Mo3WO6 (space group R3) by PBEsol -> average volume per atom 10.3 Å3/atom
VRuCoSi3 (space group R3m), -1% biaxial strain in the (0001) plane by HSE06 -> average volume per atom 13.6 Å3/atom
Fe5S4 (space group I4/m) by r2SCAN -> average volume per atom 15.3 Å3/atom
YAsTe (space group P4/nmm), at 1.5 GPa by HSE06 -> average volume per atom 24.4 Å3/atom
In7N2P4As (space group R3m), -2.25% uniaxial strain along [11-20] by HISS -> average volume per atom 22.3 Å3/atom
Be2STe (space group I-42d), +1.2% biaxial strain in the (001) plane by r2SCAN -> average volume per atom 18.5 Å3/atom
RbNaCu2Se2 (space group P-3m1) by r2SCAN -> average volume per atom 22.8 Å3/atom
AlNbMo4 (space group P-3m1) by PBEsol -> average volume per atom 15.6 Å3/atom
Sc2Co5NiB4 (space group Cmmm) by r2SCAN -> average volume per atom 10.1 Å3/atom
GeSb2Se4 (space group R-3m), -2.25% uniaxial strain along [0001] by LDA -> average volume per atom 24.0 Å3/atom
HfRhAu2 (space group P4/mmm) by LDA -> average volume per atom 16.4 Å3/atom
B2PAs (space group P-4m2), -1.2% uniaxial strain along [100] by rMS-RPBEl -> average volume per atom 12.7 Å3/atom
TiRh2 (space group Cmmm) by BLYP -> average volume per atom 15.2 Å3/atom
La2Ru2Zn (space group Immm) by r2SCAN -> average volume per atom 21.4 Å3/atom
MgMoO4 (space group C2/c) by LDA -> average volume per atom 10.9 Å3/atom [measured: MgMoO4 (C2/m): volume = 13.23 Å³/atom (293 K, diffraction)]
anatase-type ZrO2 (space group I41/amd), -1.2% biaxial strain in the (110) plane by MS-B86bl -> average volume per atom 14.4 Å3/atom [measured: unstrained ZrO2 (P21/c): volume = 11.88 Å³/atom (diffraction)]